DFT results

## NaLiSeO4 (space group I-4, tetragonal)
evGW0@r²SCAN results
calculated widest gap near the Fermi level: 8.243 eV
calculated gap between filled and empty levels: 8.243 eV

## AuGa5Te8 (space group P-42m, tetragonal), neutral lithium in an interstitial position, 28 atoms per supercell
r2SCAN results
calculated widest gap near the Fermi level: 0.538 eV
calculated gap between filled and empty levels: 0.000 eV

## GeBi4Te7 (space group P-3m1), Au substituting for Bi (site 2 of 2), 1 in 12
r²SCAN+rVV10 results
calculated widest gap near the Fermi level: 0.435 eV
calculated gap between filled and empty levels: 0.139 eV
experimental value: undoped GeBi4Te7 (P-3m1): band gap 0.21 eV (electrical resistivity)

## Al2PAs (space group P1)
HSE06 results
calculated widest gap near the Fermi level: 2.379 eV
calculated gap between filled and empty levels: 2.379 eV

## 4H-zinc monosulfide, carbon replacing sulfur (site 1 of 2), substituted fraction x = 1/16
PBEsol results
calculated widest gap near the Fermi level: 1.911 eV
calculated gap between filled and empty levels: 0.000 eV
experimental value: undoped ZnS (4H, P63mc): band gap 3.85 eV

## Sr3HfGe2O9 (space group P-3m1), Bi substituting for Ge, 1 in 6
HSE06 results
calculated widest gap near the Fermi level: 2.325 eV
calculated gap between filled and empty levels: 0.648 eV
net spin moment of the cell: 1 μB
largest spin moment on one atom: 0.181 μB

## Zn2Ga3AlO8 (space group R-3m, rhombohedral), neutral oxygen vacancy (next to 1 Al, 2 Ga and 1 Zn), 28 atoms per supercell
HSE06@PBE results
calculated widest gap near the Fermi level: 2.503 eV
calculated gap between filled and empty levels: 2.503 eV

## cesium tribromocuprate(II) (space group C222_1, orthorhombic)
r2SCAN results
calculated widest gap near the Fermi level: 3.160 eV
calculated gap between filled and empty levels: 0.352 eV
experimental value: band gap 1.8 eV (orthorhombic, face-sharing octahedral dimers, powder, 300 K, diffuse reflectance UV-Vis)

## HfSi2O6 (space group C2/c, monoclinic), tin replacing silicon, with 12.5% tin
HSE06 results
calculated widest gap near the Fermi level: 6.260 eV
calculated gap between filled and empty levels: 6.260 eV

## Sn2TiO4 (space group P4_2/mbc, tetragonal), silicon replacing tin, substituted fraction x = 1/8
HSE06 results
calculated widest gap near the Fermi level: 0.908 eV
calculated gap between filled and empty levels: 0.908 eV
experimental value: Sn2TiO4 (P42/mbc): optical gap 1.5 eV (roughly, the onset of the photovoltage, at an unstated temperature, by surface photovoltage spectroscopy, on a powder)

## BaVO3Cl (space group Pnma, orthorhombic)
HSE06 results
calculated widest gap near the Fermi level: 3.838 eV
calculated gap between filled and empty levels: 3.838 eV

## Cd2HgZn5S8 (space group P1, triclinic), neutral zinc vacancy (site 4 of 5), 32 atoms per supercell
r²SCAN+SOC results
calculated widest gap near the Fermi level: 1.915 eV
calculated gap between filled and empty levels: 0.000 eV

## indium(II) sulfide (space group Pnnm, orthorhombic), antimony replacing indium, substituted fraction x = 1/16
r²SCANh+SOC results
calculated widest gap near the Fermi level: 0.889 eV
calculated gap between filled and empty levels: 0.889 eV
experimental value: undoped InS (orthorhombic, Pnnm): band gap 1.9 eV

## AsNbO4 (space group P-1, triclinic), silicon replacing arsenic, substituted fraction x = 1/6
DSH results
calculated widest gap near the Fermi level: 3.061 eV
calculated gap between filled and empty levels: 3.061 eV
net spin moment of the cell: 1 μB
largest spin moment on one atom: 0.126 μB

## orthorhombic beryllium silicon nitride, cobalt replacing silicon, substituted fraction x = 1/8
HSE06 results
remark: doubtful: the cell isn't fully relaxed
calculated widest gap near the Fermi level: 2.599 eV
calculated gap between filled and empty levels: 1.936 eV
net spin moment of the cell: 1 μB
largest spin moment on one atom: 0.962 μB

## lutetium(III) fluoride (space group Pm-3m, cubic), neutral hydrogen in an interstitial position, 32 atoms per supercell
HSE06 results
calculated widest gap near the Fermi level: 6.545 eV
calculated gap between filled and empty levels: 6.545 eV
net spin moment of the cell: 1 μB
largest spin moment on one atom: 0.913 μB

## beta-RbCO2, neutral helium in an interstitial position, 32 atoms per supercell
TASK results
calculated widest gap near the Fermi level: 3.984 eV
calculated gap between filled and empty levels: 3.984 eV

## K2PdS2 (space group Cmc21)
HSE06 results
calculated widest gap near the Fermi level: 2.300 eV
calculated gap between filled and empty levels: 2.300 eV

## Ga4AsSb3 (space group Cm, monoclinic), aluminum replacing gallium (site 2 of 6), with 6.25% aluminum
HSEsol results
calculated widest gap near the Fermi level: 0.827 eV
calculated gap between filled and empty levels: 0.827 eV
experimental value: undoped GaAs0.25Sb0.75 (alloy, F-43m): band gap 0.68 eV (polycrystal, 300 K, optical)

## GeSiO4 (space group I-4, tetragonal), tin replacing germanium, substituted fraction x = 1/5
DD-RSH-CAM results
calculated widest gap near the Fermi level: 9.437 eV
calculated gap between filled and empty levels: 9.437 eV

## Al2TaNbO8 (space group Cm, monoclinic), neutral helium in an interstitial position, 36 atoms per supercell
HSE06 results
calculated widest gap near the Fermi level: 5.323 eV
calculated gap between filled and empty levels: 5.323 eV

## Zr2TiGeO8 (space group P1), neutral Zr vacancy (site 1 of 2), 36-atom cell
HSE06 results
calculated widest gap near the Fermi level: 2.338 eV
calculated gap between filled and empty levels: 2.338 eV
net spin moment of the cell: 4 μB
largest spin moment on one atom: 1.212 μB

## cadmium germanium diphosphide chalcopyrite
SOGGA results
calculated widest gap near the Fermi level: 0.804 eV
calculated gap between filled and empty levels: 0.804 eV
experimental value: band gap 1.72 eV (chalcopyrite)

## K3NaCu2As2 (space group Pm, monoclinic), cadmium replacing sodium, substituted fraction x = 1/4
HSE06 results
calculated widest gap near the Fermi level: 0.692 eV
calculated gap between filled and empty levels: 0.000 eV